alpha-CoC2O4·2H2O: theory against experiment

Volume
- calculated, r2SCAN+U+rVV10: 8.95 Å³/atom
- experiment: 9.56 Å³/atom (298 K, diffraction)